Calculated properties

Formula & Space group & System & Functional & Remark & Volume [Å³/atom] & observed \\
\hline
HfZr2VN4 & C2 & spin polarisation off & HSE06 hybrid DFT & - & 11.1 & - \\
Hg3CdSe2Te2 & R3m & - & r2SCAN meta-GGA & - & 32.4 & - \\
Co2Ag2Rh3 & Cm & - & HSEsol & doubtful: the cell isn't fully relaxed & 14.1 & - \\
V5S4 & I4/m & (100) in-plane biaxial strain of -1.2% & DFT (PBEsol) & - & 13.5 & unstrained V5S4 (I4/m): volume 14.47 Å³/atom (diffraction) \\